First-principles data

Formula & Space group & System & Theory & Remark & Result & measured \\
\hline
Mn$_{4}$Fe$_{3}$Ni & P4/mmm & - & r²SCAN & - & maximum local spin moment 3.543 μB & - \\
Pt$_{4}$Ag$_{3}$ & I4/mmm & - & PBEsol & - & elastic modulus C$_{33}$ 241.8 GPa; elastic modulus C$_{44}$ 68.23 GPa; Voigt-Reuss-Hill Poisson ratio ν$_{VRH}$ 0.365; longitudinal sound velocity v$_{l}$ (polycrystalline) 4.064 km s⁻¹; S-wave velocity of the polycrystalline material 1.871 km s⁻¹; Θ$_{D}$ (elastic) 251.2 K & - \\
Ga$_{3}$B$_{2}$NP$_{4}$ & R3m & - & PET-MAD-S 1.6 (machine-learned potential) & - & enthalpy of formation -0.27 eV atom⁻¹ & - \\
Ag$_{2}$CdGeTe$_{4}$ & I-42m & - & PET-OMAD-S (machine-learned potential) & - & enthalpy of formation -0.10 eV atom⁻¹ & - \\
SrPtTeO6 & P312 & -1.5% biaxial strain in the (0001) plane & PBEsol & without LO-TO splitting & top zone-centre optical mode 663 cm⁻¹ & - \\
ThCr2Si2-type BaRh2As2 & I4/mmm & - & r²SCAN+D3(BJ)+SOC & - & cell volume per atom 21.0 Å3/atom & - \\
HfNH & F-43m & - & PBEsol & without LO-TO splitting & top zone-centre optical mode 1179 cm⁻¹ & - \\
tetragonal barium tungstate & - & biaxially strained by -1% in the (001) plane & HSE06 & - & calculated bandgap 6.35 eV & - \\
Sc$_{4}$SbTe$_{4}$ & C2/m & [001] axis strained uniaxially by -1% & PBEsol & without LO-TO splitting & top zone-centre optical mode 234 cm⁻¹ & - \\
Ba2PdLi & R3m & - & r²SCAN & - & enthalpy of formation -0.30 eV atom⁻¹ & - \\
NbReSe$_{2}$Te$_{2}$ & P3m1 & - & rVV10 & doubtful: two programs disagree under rVV10 & N(E) within ~0.2 eV of E$_{F}$ 0.867 states/eV per atom; maximum local spin moment 0.195 μB & - \\
Ag2CO3 & P21/m & -0.75% biaxial strain in the (010) plane & r²SCAN & - & calculated bandgap 0.79 eV & unstrained Ag2CO3 (monoclinic, P21/m): band gap = 2.36 eV (powder, UV-vis diffuse reflectance) \\
Ba2OTe & P4/nmm & - & MACE-MPA-0 (machine-learned potential) & - & lowest Γ-point phonon frequency excluding acoustic modes (imaginary reported as negative) 37.18 cm⁻¹ & - \\
K2HgSnTe4 & I-42m & - & PBEsol & - & elastic modulus C$_{33}$ 43.82 GPa; elastic modulus C$_{44}$ 6.92 GPa; Voigt-Reuss-Hill Poisson ratio ν$_{VRH}$ 0.283; longitudinal sound velocity v$_{l}$ (polycrystalline) 2.360 km s⁻¹; S-wave velocity of the polycrystalline material 1.299 km s⁻¹; Θ$_{D}$ (elastic) 134.2 K & - \\
SnPb3Cl4I4 & P1 & - & r²SCAN+rVV10 & - & mean interatomic distance between tin and its 7 nearest neighbouring atoms 3.163 Å & - \\
ordered Mg$_{0.25}$Zn$_{0.75}$S$_{0.5}$Te$_{0.5}$ & C2 & [100] axis strained uniaxially by -1.6% & r²SCAN & - & cell volume per atom 24.5 Å3/atom & - \\
ScRhAu$_{2}$ & P4/mmm & - & PBEsol & - & enthalpy of formation -0.72 eV atom⁻¹ & - \\
B$_{6}$AsP$_{3}$Sb$_{2}$ & P1 & - & PBEsol & doubtful & mean high-frequency relative permittivity 10.52; long-wavelength index of refraction (isotropic average) 3.244 & - \\
Rb2LiBi & Cmcm & - & r²SCAN+SOC & - & cell volume per atom 41.6 Å3/atom & - \\
TaRh5 & P-62m & - & PBEsol & without LO-TO splitting & top zone-centre optical mode 240 cm⁻¹ & - \\
Mg$_{2}$NbO$_{3}$ & C2/m & - & HSE06 & doubtful: a missing or small moment may come from starting with too little spin, or none & N(E) within ~0.4 eV of E$_{F}$ 0.127 states/eV per atom & - \\
La$_{2}$Y$_{2}$Ge$_{2}$O & I4/mmm & lattice fixed to that of La$_{2}$Y$_{2}$Sn$_{2}$O & LDA & doubtful: the average over energy may be far from the value at the Fermi level itself, and can even change the other way & N(E) within ~0.2 eV of E$_{F}$ 1.073 states/eV per atom & - \\
VNb$_{2}$Pt & P4$_{2}$/mmc & - & PBEsol+SOC & - & N(E) within ~0.2 eV of E$_{F}$ 1.320 states/eV per atom; maximum local spin moment 0.323 μB; largest magnitude of the atomic orbital moment μ$_{L}$ 0.029 μB & - \\
LuAuO2 & R-3m & - & PBEsol & - & static dielectric constant 12.2 & - \\
PbMg$_{4}$SeTe$_{4}$ & I4/mmm & 4 GPa & r²SCAN & doubtful & mean high-frequency relative permittivity 9.890; long-wavelength index of refraction (isotropic average) 3.145 & - \\
C$_{2}$Si$_{3}$ & Cm & - & HSE06 & - & cell volume per atom 11.7 Å3/atom & - \\
Li$_{2}$TlGaTe$_{4}$ & I-4 & - & LDA & - & hole effective mass m$_{h}$* harmonically averaged over directions 0.369 m_e & - \\
In5N2PSb2 & Cm & - & HSE06 & - & cell volume per atom 23.7 Å3/atom & - \\
Ni$_{4}$N (tetranickel nitride) & Pm-3m & biaxially strained by +2.4% in the (001) plane & HSE06 & doubtful & avg. in-plane stress (+ = tension) 6.730 GPa & - \\
MnPt$_{2}$Ni$_{2}$ & C2/m & - & LDA & not the ground state; doubtful: it includes the strain energy of another functional's geometry & enthalpy of formation -0.04 eV atom⁻¹ & - \\
HfPdAgZn & F-43m & - & HSE06 & - & cell volume per atom 16.9 Å3/atom & - \\
AsSeCl & C2/m & 3 GPa & r²SCAN+D3(BJ) & - & lowest Γ-point phonon frequency excluding acoustic modes (imaginary reported as negative) 62.17 cm⁻¹ & - \\